Calculated properties

With r²SCAN+rVV10, we obtain for Y3GaN in Pm-3m a mean atomic volume of 21.1 A^3/atom. Calculations on N_{Te} in Be4 Cd1 Te5 in I-4m2, no. 119 with a hydrogen-like model (on r²SCAN+rVV10's band mass) (remark: a hydrogen-like estimate) yield an acceptor energy level E_A measured from the top of the valence band of 0.09 eV and a distance of the deepest charge transition level from the closer band edge of 0.09 eV. With r²SCAN+rVV10, we obtain for the (013) surface of AgIn2I3 in Pnma a surface formation energy of 0.23 J/m². With PBEsol, we obtain for Fe1 Sc1 Si1 in Pnma, no. 62 a crystallographic density D_x of 5.02 g/cc, a decomposition energy ΔE_d (compound minus competing phases) of 0 meV/atom and a total density of states (TDOS) at E_F of 1.09 per eV per atom. Calculations on Pt3 Zn2 in P-3m1, no. 164 with r2SCAN yield a shear modulus G of 42 GPa and a modulus of elasticity of 116 GPa. Calculations on Ag2BeSiTe4 in I-42m with HSE06+D3 yield a mean atomic volume of 26.7 A^3/atom. Calculations on Al1 Ge1 Se1 in R-3m, no. 166 with r²SCAN+D4 yield a crystallographic density D_x of 4.07 g/cc and a decomposition energy ΔE_d (compound minus competing phases) of 12 meV/atom. Calculations on monoclinic SiAs with r2SCAN yield a crystallographic density D_x of 3.54 g/cc, a decomposition energy ΔE_d (compound minus competing phases) of -39 meV/atom and a cohesion energy of 3.89 eV per atom. As measured, it has a density of 3.76 g/cm³. Calculations on Sb1 Se4 U1 in C2/m, no. 12 with r²SCAN+rVV10 yield a net spin moment of 0.00 μB per atom. Calculations on Zn_{Si} in 8H-SiC with r²SCAN, against HSE06's band edges yield an acceptor energy level E_A measured from the top of the valence band of 0.98 eV and a distance of the deepest charge transition level from the closer band edge of 1.13 eV. Calculations on the (101) surface of NbMo in Cmmm with r2SCAN yield a work function of 3.86 eV. With r2SCAN, we obtain for Os1 Se2 in Pnnm, no. 58 a mean atomic volume of 18.6 A^3/atom. Experiment gives Os1 Se2 (Pa-3) a volume of 17.52 Å³/atom (diffraction).